Within r2SCAN, PbSi6 [R-3m] is found to have a mean atomic volume of 22 Å3/atom. CuCo2Se3 [P3m1] was studied in r²SCAN+rVV10, where its mass density equals 6.79 g/cm3, its formation energy ΔEcp relative to the most competing phases equals 91 meV per atom, its atomisation energy per atom equals 3.94 eV atom⁻¹ and its electronic DOS g(EF) equals 0.44 per eV per atom. Within r2SCAN, Nb5Ge3 [I4/mcm] is found to have a first-step H2 uptake by mass of 0.15 %. Within r²SCAN+rVV10, MgAg4Bi2 [C2/m] (without spin polarization) is found to have a mass density of 9.32 g/cm3, an atomisation energy per atom of 2.83 eV atom⁻¹ and an electronic DOS g(EF) of 0.288 per eV per atom. Zr8CoNi5Pd3Pb8(10-11) [R3m] was studied in PBEsol, where its γ_surf equals 1.6 J m⁻². Within r²SCAN+rVV10, Y3BiO6 [Cmc21] is found to have a mean atomic volume of 14 Å3/atom. Within r²SCAN+DMFT at 600 K, Al3MoO6 [Pna2_1] (double counting: following, bands: r2scan, kelvin: 600) is found to have a magnetic-ion character at the poorer band edge in DMFT, set to 0 if gapless or if a wide band determines the gap of 89 %. Within r²SCAN+DMFT at 600 K with a fixed double counting, paramagnetic, Li5Fe4Co2As6 [Cmm2] (double counting: fixed, bands: r2scan, kelvin: 600) is found to have an energy gap from paramagnetic DMFT of 0.0 eV. Al2Te2S [R-3m] was studied in r²SCAN+rVV10, where its E_form equals -0.5 eV atom⁻¹. BiPO4 [P2_13] was studied in r2SCAN, where its mean linear thermal expansion coefficient at room temperature within the full quasi-harmonic approximation (r2SCAN) equals 16.3 ppm/K and its proportion of the positive part of the thermal expansion coefficient α at room temperature cancelled by phonons with Grüneisen parameter γ < 0, from the r2SCAN functional equals 1 %. Within r²SCAN+rVV10, ScB3S6 [P-31c] is found to have an E_form of -0.8 eV atom⁻¹. Co2IrBi [P2_1/m] (without spin polarization) was studied in r²SCAN+rVV10, where its E_form equals 0.5 eV atom⁻¹. NbMnB [P-62m] was studied in r2SCAN, where its mean atomic volume equals 11 Å3/atom. Within revTPSS, FeO2 [P42/mnm] is found to have an E_form of -1.2 eV atom⁻¹. Li2Ti2VN5 [Cm] was studied in r2SCAN, where its magnetic moment per atom equals 0.0 μB/atom. MgGeO3 [P6_3/mmc] was studied in r2SCAN, where its mean atomic volume equals 10 Å3/atom. In the lab, MgGeO3 (C2/c) shows a volume of 10.88 Å³/atom (293 K, diffraction).